First-principles data

compound  symmetry  method  mean atomic volume [Å³/atom]  experiment
CsAgTe  P4/nmm  r2SCAN+rVV10  34.8  -
vanadyl arsenate (VO(AsO4))  C2/m  r2SCAN+rVV10  13.3  VO(AsO4) (P21/c): volume = 11.92 Å³/atom (298 K, diffraction)
Ca4IrN3  C2/m  r2SCAN+rVV10  17.9  -
TlSe-type InGaSe2  I4/mcm  rev-vdW-DF2  25.7  -
copper silver sulfide (AgCuS)  Cmme  r²SCAN  20.3  AgCuS (Pmc21): volume = 17.63 Å³/atom (120 K, diffraction)
CuInGeSe4  I-4  r2SCAN+rVV10  24.4  -
CaMgBr4  R-3m  r2SCAN+rVV10  29.2  -
1T-tantalum carbosulfide  -  r2SCAN+rVV10  16.0  -
dibarium magnesium disilicate (Ba2MgSi2O7)  C2/c  r²SCAN  14.9  -
In2ZrSi3O9  P6_3/m  r²SCAN  14.4  -
MgHgIn2  I4/mmm  r²SCAN  23.5  -
Lu2(CN2)Cl4  C2/m  r2SCAN+D4  25.9  -